PET-OMat-S (machine-learned potential) run on CrTiCN in #160, (0001)-plane biaxial strain: -1% (remark: not the ground state) finished: strain energy = 2.167 meV per atom, average in-plane stress (tensile positive) = -3.701 GPa
MACE-MPA-0 (machine-learned potential) run on MnFe2Pt3Ni6 in #25, (100)-plane biaxial strain: +3.6% finished: mean atomic volume = 13 Å³ per atom
PBEsol run on Be2YN2Cl in P-6m2 finished: computed lowest direct bandgap = 1.564 eV
PBE run on WMoO6 in #99, (001)-plane biaxial strain: +2.4% finished: perpendicular strain ε⊥ along the (001) normal = -2.354 %
GFN1-xTB (tight binding) run on Zr3S4 in #65, (100)-plane biaxial strain: -3% finished: near-Fermi-level density of states (DOS, window half-width ≈ 0.2 eV) = 3.374 states/eV per atom, average in-plane stress (tensile positive) = -2.805 GPa
rVV10 run on PbSb4Te7 in P-3m1 finished: mean atomic volume = 34 Å³ per atom
PBE run on ZrNiGe half-Heusler finished: mean atomic volume = 17 Å³ per atom
PBE run on RhIrO4 in #65, (100)-plane biaxial strain: -1% finished: longest Ir–neighbour distance in the first coordination sphere = 1.982 Å, perpendicular strain ε⊥ along the (100) normal = 0.496 %
MACE-MPA-0 (machine-learned potential) run on Ba2SrSn3O9 in P-3m1 finished: shear modulus (VRH average) = 83.12 GPa, E_Hill = 206.8 GPa, C11 = 245.9 GPa, C12 = 78.57 GPa, C13 = 80.32 GPa, C33 = 241.0 GPa
PBE run on Cr6Mn16Ge6Si in Fm-3m finished: E_form = 0.1 eV atom⁻¹
LDA run on MnZnO3 in R32, +1.5% biaxial strain in the (0001) plane finished: magnetization M = 0.0 μB/atom
PBEsol run on Ta3Te2Se in #187 finished: E_form = 0.0 eV atom⁻¹
PBE run on Ga2AlNBi2 in I-4m2 finished: near-Fermi-level density of states (DOS, window half-width ≈ 0.2 eV) = 0.428 states/eV per atom
PBE run on Tl2LiInCl6 in #164, uniaxially strained by -2% along [0001] finished: computed band gap = 3.5 eV
PBEsol run on Pt2GeSi in #31 finished: mean atomic volume = 16 Å³ per atom
PBEsol run on In2GaP2As in P3m1, +1% biaxial strain in the (10-10) plane finished: strain energy = 1.733 meV per atom, average in-plane stress (tensile positive) = 1.206 GPa
PBEsol run on Sr2CaMoO6 in #225, pressurized to 2 GPa finished: a-axis length = 8.182 Å, density = 4.939 g/cc, mean NN distance = 2.128 Å, minimum distance from O to its nearest neighbors = 1.900 Å, longest O–neighbour distance in the first coordination sphere = 1.900 Å, volume change = -1.516 %
r2SCAN run on Ti5CN4 in I4/m finished: mean atomic volume = 10 Å³ per atom
PBEsol run on B2 CuSc in Pm-3m finished: density = 5.485 g/cc, mean NN distance = 2.774 Å, a-axis length = 3.203 Å, average distance from the Sc site to its 8 nearest neighbors = 2.774 Å [experiment: a = 3.256 Å (CsCl type, 298 K)]
PBE run on BaAl2ZrO6 in #155, pressurized to 4 GPa finished: computed lowest direct bandgap = 3.107 eV
HSEsol run on ScGa2AlO6 in Cm, +4.5% biaxial strain in the (001) plane finished: computed band gap = 4.5 eV
SevenNet-l3i5 (machine-learned potential) run on BaFe2HfO6 in R3, +2% biaxial strain in the (10-10) plane, other dimensions held finished: strain energy = 7.069 meV per atom, average in-plane stress (tensile positive) = 3.941 GPa
PW91 run on TiMoCN in R3m finished: near-Fermi-level density of states (DOS, window half-width ≈ 0.2 eV) = 0.393 states/eV per atom, mean Fermi speed = 5.148 10⁵ m/s
PBE+D3(BJ) run on SnCl4 in C2/c (remark: doubtful) finished: a-axis length = 12.21 Å, b = 7.218 Å
r²SCAN+rVV10 run on GaSc3O6 in R3, +2% biaxial strain in the (0001) plane finished: effective mass of electrons = 2.02 m_e
r2SCAN run on AgCo2Al3 in #10 finished: average distance from the Co site to its 12 nearest neighbors = 2.640 Å
PBEsol run on Tl2SnPbI6 in #123 finished: E_form = -0.6 eV atom⁻¹
PBE run on MgZn3O4 in #25 finished: computed lowest direct bandgap = 1.165 eV [experiment: MgZn3O4 (alloy, P63mc): band gap 3.83 eV (film, optical absorption)]
PBE run on cubic BaZrO3 in Pm-3m, +2% biaxial strain in the (111) plane, other dimensions held finished: computed lowest direct bandgap = 3.204 eV [experiment: unstrained BaZrO3 (cubic perovskite, Pm-3m): smallest direct gap 5.3 eV (Gamma-Gamma)]
PBEsol run on dihafnium nitride in #136 finished: mean atomic volume = 15 Å³ per atom
HSE06@PBE run on CdP2 in Pna21 finished: computed band gap = 2.1 eV [experiment: CdP2 (P43212): band gap 2.02 eV (single crystal, 293 K)]
PBE run on Nb3Te4 in #176, (0001)-plane biaxial strain: +0.5% finished: near-Fermi-level density of states (DOS, window half-width ≈ 0.4 eV) = 0.432 states/eV per atom, strain energy = 0.151 meV per atom, average in-plane stress (tensile positive) = 0.415 GPa